Computed values

Crystal & Space group & Case & experiment & Functional & Result \\
\hline
ordered In$_{0.75}$Ga$_{0.25}$Sb (331) & P-43m & - & - & r2SCAN+rVV10 & E$_{surf}$ 0.67 J/m² \\
Al2 Co1 Ga1 O6 & Pc & - & - & r²SCAN & G 148 GPa; Young's modulus 372 GPa \\
Sr4Ca2Mn2TiGe3O18 & P-3 & - & - & r²SCAN & ΔH$_{f}$ -2.66 eV per atom \\
Cu2HfI6 & P1 & I vacancy & - & the study of a defect in HSE06 (with r2SCAN+rVV10's lattice and size correction) & donor level below the CBM (HSE06) 0.60 eV; E$_{A}$ − E$_{VBM}$ of the defect (HSE06) 2.23 eV; HSE06 energy separation between the deepest iodine vacancy level and the nearer band edge 0.60 eV \\
Cs2Sr3Si4Te4O24 & R-3 & - & - & r2SCAN+rVV10 & ΔH$_{f}$ -2.25 eV per atom \\
ThSiS4 & I-42d & (310) surface & - & GGA-PBEsol & E$_{surf}$ 0.43 J/m² \\
O5 Ta4 & Cmmm & - & - & r²SCAN & bulk modulus 249 GPa \\
O7 Sb2 Zr1 & C2/c & - & - & HSE & theoretical electronic band gap 3.42 eV \\
InCrO3 & R-3 & - & InCrO3 (Pnma): ordered moment 2.5 μB (for Cr, at 1.5 K, by neutron diffraction, on a polycrystal) & r²SCAN & highest magnetic moment on any atom 2.44 μ_B; μ$_{0M}$ 0.00 T; magnetic energy difference ΔE = E$_{other}$ − E$_{FM}$ (lowest-energy other order) -2 meV per magnetic atom \\
Ca2 Ge1 S4 Sr1 & P3m1 & - & - & r²SCAN & shallow-donor binding energy in the hydrogenic effective-mass approximation 27.5 meV; effective Bohr radius of a hydrogenic donor 21.0 Å; static relative permittivity ε$_{r}$ screening a point charge 12.4 \\
Ti8GeSi7 & Pm & - & - & r²SCAN & atomic volume 14.9 Å³ per atom \\
Ca6MgRh2 & Immm & - & - & r2SCAN+rVV10 & ΔH$_{f}$ -0.24 eV per atom \\